At the PBE level, Au [Fm-3m] shows an average volume per atom of 18 Å3/atom. When Au (Fm-3m) is measured, the volume is 16.96 Å³/atom (diffraction).
At the PBEsol level, InGaAl2O6 [R3] (uniaxial [11-20] strain of -3%) shows a lattice constant c of 13.43 Å, a ρ of 5.786 g/cm³, a mean nearest-neighbour (NN) spacing of 1.894 Å, a minimum distance from Al to its nearest neighbors of 1.844 Å, a longest Al–neighbour distance in the first coordination sphere of 2.019 Å and an average lateral strain of 0.957 %.
According to SevenNet-0 (machine-learned potential), Bi4PO4I [C2/m] (remark: without LO-TO splitting) has a highest optical phonon frequency at Γ of 417 1/cm.
According to r2SCAN, W2MoReS8 [Pmm2] (under uniaxial strain of +1.5% in the [100] direction, other dimensions fixed) has an average DOS within approximately ±0.4 eV of the Fermi level of 0.228 states/eV per atom.
At the PET-OMat-S+D3(BJ) (machine-learned potential) level, BiTe (bismuth monotelluride) [P-3m1] (+0.8% equibiaxial strain in (0001)) shows an average volume per atom of 34 Å3/atom. When unstrained BiTe (P-3m1) is measured, the volume is 33.94 Å³/atom (diffraction).
According to PBE+D3(BJ), HfSeS [P-3m1] (-1.5% biaxial strain in the (0001) plane) has an εzz (z normal to the (0001) plane) of 0.589 %.
According to rev-vdW-DF2, WMoTe4 [P-6m2] (-2.4% equibiaxial strain in (0001)) (remark: doubtful) has a strain energy of 14.84 meV/atom.
According to PBEsol, Tl4C3 [R-3m] has an enthalpy of formation of 1.6 eV atom⁻¹.
At the PBE level, ZrPbS4 [P3m1] shows an electron effective mass of 0.57 m0.
According to PET-MAD-S 1.6+D3(BJ) (machine-learned potential), copper(I) bromide-IV has a lowest optical phonon frequency at Γ (imaginary shown as negative) of 42.42 1/cm.
According to PET-OMAD-S (machine-learned potential), SbTe4 [P4/mcc] has an average volume per atom of 31 Å3/atom.
At the PBE level, DyFe6Sn6 [Cmcm] shows an enthalpy of formation of -0.1 eV atom⁻¹.
According to PBEsol, Nb3W3C5 [Cm] (-1.6% equibiaxial strain in (001)) has an average DOS within approximately ±0.4 eV of the Fermi level of 0.432 states/eV per atom.
According to SevenNet-0 (machine-learned potential), Sr3ZrTi2O9 [P-3m1] (uniaxial [0001] strain of +3%) has a strain energy of 6.611 meV/atom and a uniaxial stress (tension positive) of 5.395 GPa.
At the PBE+D4 level, GaAlNSb [R3m] (P = 4 GPa) (remark: doubtful: the k-mesh, or the interpolation on it, may be too coarse) shows an average DOS within approximately ±0.2 eV of the Fermi level of 0.241 states/eV per atom and an average band velocity magnitude at EF of 9.061 10⁵ m/s.
At the PBEsol level, In2GaAsSb2 [P3m1] shows an a-axis length of 4.414 Å, a lattice constant c of 10.84 Å, a ρ of 5.608 g/cm³ and a mean nearest-neighbour (NN) spacing of 2.652 Å.
At the GFN1-xTB (tight binding) level, In2Ga2As3Sb [R3m] shows an average volume per atom of 27 Å3/atom.
At the PBEsol level, Cu2ZnSnS4 [I-4] shows an average volume per atom of 19 Å3/atom. As measured, it has a volume of 20.02 Å³/atom (293 K, diffraction).
At the PET-OMat-S (machine-learned potential) level, Hf2Si2Ge3C [Fmm2] shows a bulk elastic modulus of 84 GPa.
At the PBE level, CdSiN2 [P-6m2] (at the lattice parameters of ZnSiN2) shows an average DOS within approximately ±0.2 eV of the Fermi level of 0.413 states/eV per atom and an average band velocity magnitude at EF of 3.916 10⁵ m/s.
According to PET-OMat-S (machine-learned potential), YReRh2Si2 [Cmmm] (remark: without LO-TO splitting) has a highest optical phonon frequency at Γ of 437 1/cm.
At the PET-OMat-S (machine-learned potential) level, HfTa5C6 [P-3m1] (uniaxial [0001] strain of +2.4%) shows a strain energy of 7.923 meV/atom and a uniaxial stress (tension positive) of 9.193 GPa.
At the PBE level, LaCuOS (lanthanum copper oxysulfide) [P4/nmm] (+0.5% equibiaxial strain in (110)) shows a hole effective mass (harmonic mean over directions) of 0.883 m0, a strain energy of 0.286 meV/atom and a mean in-plane normal stress in the tension-positive convention of 0.666 GPa.
At the MACE-MPA-0 (machine-learned potential) level, Mg4As2S [P4/mmm] shows an average volume per atom of 22 Å3/atom.
According to MACE-MPA-0 (machine-learned potential), wurtzite gallium arsenide [P6_3mc] has a lowest optical phonon frequency at Γ (imaginary shown as negative) of 64.32 1/cm.
According to LDA, W3MoO12 [Cmmm] ([001], [100] shear strain component = +4.5%) has a strain energy of 5.781 meV/atom and a shear stress τ of 3.041 GPa.
According to SCAN, Pb2ZrSnO6 [P4/mmm] (remark: doubtful: it includes the strain energy of another functional's geometry) has an enthalpy of formation of -2.2 eV atom⁻¹.
According to LCBOP (force field), a 2D sheet of C (carbon) has a lowest optical phonon frequency at Γ (imaginary shown as negative) of 820.6 1/cm.
According to PET-OMat-S (machine-learned potential), Ni2CuSn [Amm2] has a lowest optical phonon frequency at Γ (imaginary shown as negative) of 79.63 1/cm.
According to r2SCAN, K4MnCu3F12 [Cmmm] has a magnetization M of 0.1 μB per atom.
At the PET-OMat-S (machine-learned potential) level, CdMg7S6Te2 [P3m1] shows an average volume per atom of 26 Å3/atom.
At the PET-OMat-S (machine-learned potential) level, VSnSe4 [P2/m] (remark: doubtful: it includes the strain energy of another functional's geometry) shows an enthalpy of formation of -0.4 eV atom⁻¹.